Calculated properties

r²SCAN predicts that monoclinic UBN2 (P21/m, No. 11) has a heat of formation of -1.14 eV/atom. Experiment gives Fe2O3 (R-3c) an ordered moment of 4.6 μB (for Fe). Experiment gives Fe2O3 (γ, cubic spinel structure, Fd-3m) a saturation magnetisation of 0.503 T (powder). r²SCAN+U gives orthorhombic ferric oxide (Pnnm, No. 58) a max. atomic moment of 3.76 μB, a spontaneous magnetization of 0.00 T and an energetic preference for ferromagnetism over the lowest-lying alternative ordering of -288 meV per magnetic atom. Measurements on Li2SO4 (P21/c) find a volume of 11.70 Å³/atom (diffraction). r²SCAN gives orthorhombic lithium sulfate (Cmcm, No. 63) a volume per atom of 9.7 Å^3/atom. r²SCAN+D4 gives monoclinic AsHF6 (Cm, No. 8) a net spin moment of 0.00 μB per atom. r²SCAN+U predicts that orthorhombic Cr3F7 (Cmcm, No. 63) has a max. atomic moment of 3.00 μB, a spontaneous magnetization of 0.00 T and an energetic preference for ferromagnetism over the lowest-lying alternative ordering of -48 meV per magnetic atom. r²SCAN predicts that KMgNbOF5 (P4mm) has a volume per atom of 15.0 Å^3/atom. When BeP2O6 (P21/c) is measured, the volume is 11.51 Å³/atom (diffraction). r²SCAN gives tetragonal beryllium metaphosphate (I-42d, No. 122) a volume per atom of 12.2 Å^3/atom. Measurements on LuOCl (phase not stated) find a formation enthalpy of -227 kcal/mol (298 K). RPBE gives tetragonal lutetium oxychloride (P4/nmm, No. 129) (compare: structure) a GGA-RPBE atomic volume of 22.63 Å^3/atom and a RPBE formation energy of -2.830 eV/atom. PBE predicts that tetragonal Pt2OI2 (I41/amd, No. 141) has a crystallographic density Dx of 8.90 g/cm³, an E_compound − E_competing phases of 242 meV per atom, an atomisation energy per atom of 3.38 eV/atom and an electronic density of states at the Fermi level N(EF) of 0.32 per eV per atom. r²SCAN gives cubic Na11Bi4 (Pm-3m, No. 221) a calculated Eg of 0.00 eV. r²SCAN+U fit to orders, Monte Carlo gives Tl2CrBr4 (Cmce) (transition: Curie) a TC from Jij fitted to energies of spin configurations of 186 K. Experiment gives CuCrO2 (R-3m) an ordered moment of 2.8 μB (for Cr, give or take 0.2, the largest moment of an elliptical helix, at 5 K, by neutron diffraction, on a single crystal). r²SCAN predicts that rhombohedral cuprous chromite (R-3m, No. 166) has a max. atomic moment of 2.41 μB, a spontaneous magnetization of 0.00 T and an energetic preference for ferromagnetism over the lowest-lying alternative ordering of -17 meV per magnetic atom. HSE06 predicts that TlLuTe2 (R3m) has a calculated Eg of 0.99 eV. r²SCAN+rVV10 predicts that vacancy-ordered double perovskite cesium hexachlorostannate has a net spin moment of 0.00 μB per atom. Measurements on TiH2 (Fm-3m) find a density of 3.752 g/cm³ (fcc). Measurements on TiH2 (phase not stated) find a cohesive energy of 3.59 eV per atom. r²SCAN gives δ-titanium hydride a crystallographic density Dx of 3.88 g/cm³, an E_compound − E_competing phases of -60 meV per atom, an atomisation energy per atom of 3.66 eV/atom and an electronic density of states at the Fermi level N(EF) of 0.50 per eV per atom. r²SCAN gives cubic IrGe3 (Im-3, No. 204) a crystallographic density Dx of 8.49 g/cm³, an E_compound − E_competing phases of 271 meV per atom, an atomisation energy per atom of 4.62 eV/atom and an electronic density of states at the Fermi level N(EF) of 0.74 per eV per atom.